Calculations on Ni<sub>2</sub>RuFeY<sub>4</sub> in I4/mmm, tetragonal with PET-OMat-S (machine-learned potential) yield a volume per atom of 19.2 Å³/atom.

With PBEsol, we obtain for ordered GaSb<sub>0.75</sub>As<sub>0.25</sub> in P3m1, trigonal a volume per atom of 27.0 Å³/atom.

Experiment gives AgC2S2O6F6 (P-1) a volume of 13.86 Å³/atom (293 K, diffraction). With r²SCAN+D3(BJ), we obtain for AgC<sub>2</sub>S<sub>2</sub>O<sub>6</sub>F<sub>6</sub> (silver(II) trifluoromethanesulfonate) in P-1, triclinic a volume per atom of 13.5 Å³/atom.

With PET-MAD-S 1.6 (machine-learned potential), we obtain for BaCa3Ge8 in R32 (-1.5% uniaxial strain along [0001]) a volume per atom of 24.7 Å³/atom.

With LDA, we obtain for Ta3NbW4 in P4/mmm a volume per atom of 16.3 Å³/atom.

With SOGGA11, we obtain for Cu<sub>2</sub>Ti<sub>3</sub> in I4/mmm, tetragonal (at 4 GPa) a volume per atom of 15.4 Å³/atom.

With PBEsol, we obtain for IrSbTe in Pca2<sub>1</sub>, orthorhombic a volume per atom of 21.9 Å³/atom.

Calculations on La<sub>2</sub>CN<sub>2</sub>O<sub>2</sub> in P-3m1, trigonal with r2SCAN yield a volume per atom of 16.6 Å³/atom.

As measured, unstrained GaP (F-43m) has a volume of 20.24 Å³/atom (diffraction). Calculations on wurtzite gallium monophosphide in P6<sub>3</sub>mc, hexagonal (+1.5% biaxial strain in the (11-20) plane) with PET-OMAD-S (machine-learned potential) yield a volume per atom of 20.5 Å³/atom.

With PET-OMat-S (machine-learned potential), we obtain for Y3Ni2Cu in P4/mmm a volume per atom of 19.8 Å³/atom.

With EAM (force field), we obtain for NiPt<sub>7</sub> in Fm-3m, cubic a volume per atom of 14.5 Å³/atom.

With PBEsol, we obtain for ordered Ba<sub>0.8</sub>Sr<sub>0.2</sub>Te in R-3m, rhombohedral (+3.6% uniaxial strain along [0001]) a volume per atom of 41.1 Å³/atom.